DFT results

Experiment gives Mn2Sn (P63/mmc) a volume of 15.23 Å³/atom (diffraction). We ran PET-OMat-S (machine-learned potential) on Mn2Sn in I4/mmm and found that its volume is 16.4 Å³/atom.

We ran DFT-LDA on Ti4NiAu in P4/mmm and found that its volume is 14.9 Å³/atom.

We ran GGA-PBEsol on LaNi2As2 in I4/mmm (+1.5% isotropic strain within the (001) plane) and found that its density of states within about 0.2 eV of the Fermi level is 0.410 states/eV per atom, its energy relative to the unstrained cell is 3.985 meV/atom and its mean in-plane stress, positive in tension is 2.527 GPa.

We ran vdW-DF-cx on Y3ScPt4 in P4/mmm and found that its formation energy is -1.23 eV/atom.

When InAl2P2As in Cm is calculated with PET-OMAD-S (machine-learned potential), the shear modulus (Hill average) is 34.79 GPa, the Young's modulus (Hill average) is 89.83 GPa, the Poisson's ratio (Hill average) is 0.291, the Vickers hardness (empirical estimate) is 5.253 GPa, the longitudinal speed of sound in a polycrystal is 5.634 km/s and the transverse speed of sound in a polycrystal is 3.059 km/s.

When ordered Mg0.25Zn0.75S0.5Se0.5 in Pm is calculated with HSE, the density is 4.125 g/cm³, the mean distance to the nearest neighbour is 2.390 Å, the lattice constant a is 6.487 Å, the lattice constant b is 3.978 Å, the lattice constant c is 6.904 Å and the β of the conventional cell is 90.03 °.

We ran HSE on Sr2AgIn3 in Cm (remark: doubtful: it includes the strain energy of another functional's geometry) and found that its formation energy is -0.47 eV/atom.

We ran r²SCAN+D3(BJ) on MgAs2O6 in C2/m and found that its formation energy is -1.62 eV/atom.

We ran HSE03+SOC on BaAu2Sn2 in P21/m (remark: doubtful) and found that its density of states within about 0.2 eV of the Fermi level is 0.437 states/eV per atom.

We ran r²SCAN on ordered ZnS0.4Se0.2Te0.4 in R3m and found that its hole mass (harmonic mean over directions) is 0.312 m_e.

We ran GGA-PBEsol on BeNaAgSiSe4 in I-4 (-2.4% uniaxial strain parallel to [110]) (remark: without LO-TO splitting) and found that its highest zone-center phonon is 504 cm-1.

We ran GGA-PBEsol on Ba3CuAg2O6 in C2/m and found that its volume is 15.8 Å³/atom.

We ran GGA-PBEsol on TiMoSi2 in Pmm2 and found that its bulk modulus is 176 GPa.

We ran GGA-PBEsol on CuGePSe in R3m and found that its density of states within about 0.2 eV of the Fermi level is 0.179 states/eV per atom and its mean Fermi velocity is 4.162 10⁵ m/s.

We ran MS-B86bl on ordered HfTe0.5Se0.5 in Pc and found that its energy of mixing from HfSe and HfTe in the I41md structure is 59.51 meV/atom.

We ran PET-MAD-S 1.6+D3(BJ) (machine-learned potential) on ordered GaTe0.25Se0.25S0.5 in R3m (remark: without LO-TO splitting) and found that its highest zone-center phonon is 333 cm-1.

We ran mBJ on BeCd3Se4 in I-42m and found that its hole mass (harmonic mean over directions) is 0.439 m_e.

When LiCuSc2Se4 in I-42m is calculated with sX-LDA, the volume is 24.4 Å³/atom.

We ran LAK on ZrAgIn2 in P4/mmm (remark: doubtful: it includes the strain energy of another functional's geometry) and found that its formation energy is -0.21 eV/atom.

We ran HSE on InAlPAs in Pmm2 (-0.75% uniaxial strain along [001]) and found that its lattice constant a is 4.091 Å, its lattice constant b is 4.104 Å, its lattice constant c is 11.50 Å, its density is 4.261 g/cm³, its mean distance to the nearest neighbour is 2.480 Å and its shortest distance from As to its first shell of neighbours is 2.462 Å.

When ordered Cd0.8Zn0.2Se0.4Te0.6 in R3m is calculated with AM05+U (remark: doubtful: the gap is so narrow that the bands may be inverted), the hole mass (harmonic mean over directions) is 0.122 m_e.

When TaFeIr2 in I-4m2 is calculated with r²SCAN (remark: not the ground state), the density is 17.67 g/cm³, the mean distance to the nearest neighbour is 2.687 Å, the lattice constant a is 3.800 Å, the lattice constant c is 8.086 Å and the mean distance from the Ta site to its 12 nearest neighbours is 2.745 Å.

When NiTe5 in Cmmm (under 1.5 GPa pressure) is calculated with r²SCAN+rVV10, the density of states within about 0.2 eV of the Fermi level is 0.426 states/eV per atom.

We ran r²SCAN on Pb4Ta2O9 in P63/m and found that its lowest optical phonon at the zone centre (negative if imaginary) is -36.91 cm⁻¹.